Simulation summary

1. ordered HfSn0.5Si0.5O4 (P2/m): HSE06 theoretical Eg^dir 4.044 eV
2. anatase (TiO2), shear strain of +1.5% between the [001] and [110] directions: HSE06 theoretical Eg^dir 4.022 eV, elastic strain energy 0.419 meV per atom, shear stress 0.787 GPa [experimental value: unstrained TiO2 (anatase, I41/amd): smallest direct gap = 3.5 eV]
3. ThSF2 (Pmmn): HSE06 theoretical Eg^dir 4.111 eV, reciprocal of the direction-averaged inverse hole effective mass 0.577 m_e
4. CuHg2GaTe4 (I-4): HSE06 theoretical Eg^dir 0.564 eV
5. InAl5As3P3 (P3m1), at 1.5 gigapascals: PBEsol theoretical Eg^dir 1.227 eV
6. C10H12As2O8S2 (P-1): HSE06+D3(BJ) (remark: doubtful: the cell isn't fully relaxed) theoretical Eg^dir 1.979 eV, reciprocal of the direction-averaged inverse hole effective mass 1.986 m_e
7. Cu2CdSiS2Se2 (Fmm2): HSE06 theoretical Eg^dir 1.919 eV, reciprocal of the direction-averaged inverse hole effective mass 0.505 m_e
8. monoclinic ZrO2 (P21/c), +4.5% shear strain between [010] and [100]: evGW@r2SCAN theoretical Eg^dir 5.918 eV [experimental value: unstrained ZrO2 (monoclinic, P21/c): smallest direct gap = 5.3 eV (electron energy loss spectroscopy)]
9. SrCu2S2 (P-3m1): MS0 theoretical Eg^dir 1.362 eV
10. Zn2Hg2SSe3 (P3m1), +0.8% biaxial strain in the (0001) plane: LDA (remark: doubtful: the gap is so narrow that the bands may be crossed or inverted) theoretical Eg^dir 0.122 eV
11. Ag2Al2S3Te (C2), +1.6% uniaxial strain along [001], other dimensions held: GW (G0W0 from HSE06) theoretical Eg^dir 3.036 eV
12. SnF4 (C2/c), at 3 gigapascals: r2SCAN+D3(BJ) theoretical Eg^dir 4.241 eV
13. CaSiF6 (R-3): vdW-DF2 theoretical Eg^dir 7.216 eV
14. YTaO4 (Cmc21): DD-r2SCANH theoretical Eg^dir 5.995 eV [experimental value: YTaO4 (C2/c): optical gap = 5.0 eV (single crystal, absorption edge from Tauc plots of polarized transmittance)]
15. CsMgIrCl6 (P312): PBEsol theoretical Eg^dir 2.242 eV
16. GaNF (C2/m): r2SCAN+rVV10 theoretical Eg^dir 3.341 eV
17. Mg3Nb6O11 (P-3m1), -2.25% isotropic strain within the (0001) plane: r²SCAN theoretical Eg^dir 0.967 eV
18. Cu4Cd2SiGeS8 (Amm2): HSE06 theoretical Eg^dir 1.962 eV
19. alpha-quartz GeO2 (P3_121), ε_[1-100] = -0.75%, uniaxial: PBEsol theoretical Eg^dir 3.411 eV [experimental value: unstrained GeO2 (hexagonal, quartz type, P3121): band gap = 6.6 eV]
20. Yb4Bi2O (I4/mmm): r²SCAN (remark: 4f levels left out) theoretical Eg^dir 1.175 eV
21. CaCdC2O6 (R-3): HSE06 theoretical Eg^dir 6.368 eV, reciprocal of the direction-averaged inverse hole effective mass 2.008 m_e
22. Y4AlIn3O12 (P-1): HSE06 theoretical Eg^dir 4.715 eV
23. SbGa3Se6 (P2_1/m), constrained to the SbAs3Se6 lattice: evGW@r2SCAN theoretical Eg^dir 1.729 eV
24. ordered Sb2S1.5SeTe0.5 (P3m1), ε_[1-100] = -1.5%, uniaxial: HSE06+D3 theoretical Eg^dir 0.768 eV, elastic strain energy 1.345 meV per atom, uniaxial stress (tension positive) -1.081 GPa